Simulation summary

| compound | symmetry | system | method | remark | result | experiment |
|---|---|---|---|---|---|---|
| KBi4F13 | I-4, no. 82 | point defect O(F), Wyckoff site 2c, atomic coordinates 0, 0.5, 0.25 | r²SCAN with HSE06 band edges | further charges may be stable | ZPL of the conduction-band-to-defect transition (initial charge state 0) 5.21 eV; reorganisation energy λ for electron capture by a centre of charge 0 1.56 eV; average phonon energy for electron capture in charge state 0 33 meV; S (Huang–Rhys, lower bound) for e⁻ capture at q = 0 46.7; classical nonradiative multiphonon (NMP) barrier for electron capture in charge state 0 2.15 eV; luminescence band maximum for radiative capture of an electron by the defect with charge 0 3.66 eV | - |
| bixbyite indium sesquioxide | - | Zr(In)–Mg(In) pair | r2SCAN meta-GGA | - | binding energy Eb for Mg(In) (q = 0) + Zr(In) (q = +1) ⇌ (Mg(In)-Zr(In)) (q = +1) (isolated defects minus complex) 0.20 eV; binding energy Eb for Mg(In) (q = -1) + Zr(In) (q = +1) ⇌ (Mg(In)-Zr(In)) (q = 0) (isolated defects minus complex) 0.48 eV | - |
| beta-copper(II) niobate | - | (1 0 0) surface, a half-occupied layer of Cu termination above O, from the bulk band edges | HSE06 hybrid DFT | - | ionization potential 8.06 eV | - |
| ZnS (zinc(II) sulfide) | - | interstitial Cu (Cu(i)) diffusion, zinc-blende, q=+1 | HSE06 hybrid DFT | this method missed its lab check | energy barrier for migration in three dimensions 0.48 eV | - |
| In7AlP8 | F-43m, no. 216 | point defect Va(In), 4a (0, 0, 0) | HSE06 hybrid DFT | further charges may be stable | E(+1/-3) - E_VBM 1.29 eV; E_CBM - E(+1/-3) 0.41 eV | - |
| monoclinic hafnium dioxide | - | Va(O)–Al(Hf) pair | r2SCAN meta-GGA | - | lowest calculated energy vs. the NN pair (charge +1, separation 4.87 Å) 0.74 eV; lowest calculated energy vs. the NN pair (charge +1, separation 4.98 Å) 0.84 eV | - |
| LaInS3 | Pnma | Mg on In's site, in the growth that favours it most | r²SCAN with HSE06 band edges | further charges may be stable | formation energy with the Fermi level at midgap 0.32 eV | - |
| Te2SO7 | Pmn21 | (110) surface, ending in 2 O over O, from the bulk band edges | r²SCAN+rVV10 | - | EA 3.61 eV | - |
| Mg4TeSe2S | P-4m2, no. 115 | point defect Tm(Mg), 2g (0, 0.5, 0.61) | r²SCAN+rVV10 with HSE06 band edges | further charges may be stable | number of unpaired non-4f electrons (q = +1) 0.00; number of unpaired non-4f electrons (q = 0) 1 | - |
| Na2ZnS2 | Ibam, no. 72 | (1 1 0) surface, Na termination above S, from the bulk band edges | HSE06 hybrid DFT | - | EA 0.97 eV | - |
| Ba2CaF6 | Immm, no. 71 | point defect O(F), at fractional coordinates (0, 0.23, 0.15), position 8l | r²SCAN with HSE06 band edges | - | unpaired electron number in the q = +3 state 0.00; unpaired electron number in the q = +2 state 1; unpaired electron number in the q = +1 state 0.00; unpaired electron number in the q = 0 state 1; unpaired electron number in the q = -1 state 0.00 | - |
| wurtzite beryllia | - | (21-30) surface, BeO termination above BeO | r2SCAN meta-GGA | - | Be surface-atom displacement along the outward normal, referenced to the slab center -0.23 angstrom; O surface-atom displacement along the outward normal, referenced to the slab center -0.03 angstrom | - |
| hexagonal NiSe | P63/mmc | (10-10) surface, ending in Se over 2 Ni, from the bulk band edges | r2SCAN meta-GGA | - | ionization potential 5.57 eV | - |
| Ba2TiSnO6 | Fm-3m, no. 225 | point defect F(O) | r²SCAN with HSE06 band edges | further charges may be stable | FWHM at 300 K of the luminescence from hole capture by a centre of charge 0 0.65 eV | - |
| chalcopyrite copper gallium ditelluride | - | - | r²SCAN+rVV10 | - | computed minimum direct band gap 0.79 eV; computed fundamental gap including spin–orbit effects 0.60 eV | band gap 1.24 eV (at about 300 K) |
| SnO(SO4) | C2/c | (110) surface, ending in O over OS | r2SCAN meta-GGA | - | O surface-atom displacement along the outward normal, referenced to the slab center -0.01 angstrom | - |
| Sn3Ge | P-4m2, no. 115 | As at infinite dilution | r2SCAN meta-GGA | it replaces Sn | solution energy at the solubility limit 0.30 eV; volume difference relative to the pure host -4.6 Å³ per solute atom | - |
| C4H5ErN2O7S | P21/c | - | r²SCAN+rVV10 | - | interlayer distance in the bulk crystal 10.51 angstrom; min. interlayer contact length 2.20 angstrom | - |
| KNH2 (potassamide) | P2_1/m, no. 11 | - | r²SCAN+rVV10 | - | exfoliation energy per unit area 20.6 meV Å⁻²; exfoliation energy 43 meV atom⁻¹; depth of the monolayer valence band maximum below the vacuum level 4.09 eV; monolayer EA 1.27 eV; layer thickness between outermost atomic planes 4.57 angstrom | - |
| LaNi2B2C (lanthanum nickel borocarbide) | I4/mmm, no. 139 | neutral point defect Va(Ni), Ni-rich regime | r2SCAN meta-GGA | - | defect formation energy (no ionic relaxation) 1.82 eV; ΔM_net 0.0 Bohr magnetons | - |
| BaCa2P2 | P-3m1, no. 164 | (10-10) surface, a half-occupied layer of Ba termination above CaP, from the bulk band edges | r²SCAN+rVV10 | - | EA 1.35 eV | - |
| Zr3Se | P42/n | (110) surface, ending in Zr over Zr and ZrSe | r2SCAN meta-GGA | - | Zr surface-atom displacement along the outward normal, referenced to the slab center -0.21 angstrom | - |
| Ba5Ir2O10 | C2221 | (110) surface, ending in half a plane of Ba4O2 over O | r2SCAN meta-GGA | - | mean in-plane tensile surface stress 0.3 N/m | - |
| GaAs | - | Co migration by the interstitial mechanism, zinc-blende, charge +1, unpaired electrons: 2 | RPA+ on HSE06's orbitals | The search reached its limit of time before it had tried every likely hop, so a lower path is likelier than usual | energy barrier for migration in three dimensions 0.58 eV | - |